Calculated properties

In the lab, Bi2 S1 Te2 (R-3m) shows a band gap of 0.22 eV (polycrystal, from the Seebeck coefficient against temperature). Within HSE06, rhombohedral Bi2 S1 Te2 in R3m is found to have a computed electronic band gap of 1.25 eV. Within HSE06, rhombohedral F6 In1 Lu1 in R-3 is found to have a computed electronic band gap of 7.95 eV. rhombohedral B12 Br9 H3 K2 in R3 was studied in HSE06, where its computed electronic band gap equals 4.93 eV. CsB(OH)4 in P4212 was studied in HSE06, where its computed electronic band gap equals 6.76 eV. Experimentally, GaSe (P63/mmc) has a band gap of 2.09 eV (hexagonal). Within GW (G0W0@r²SCAN), beta-gallium monoselenide in P6_3/mmc (start: r²SCAN) is found to have a computed electronic band gap of 2.16 eV. hexagonal As1 Ge1 K1 in P6_3mc was studied in HSE06, where its computed electronic band gap equals 0.84 eV. Within HSE06, rhombohedral Li2 Pb2 Te3 in R-3m is found to have a computed electronic band gap of 1.49 eV. hexagonal N2 Ta1 W1 in P-6m2 was studied in r2SCAN, where its computed electronic band gap equals 0.00 eV.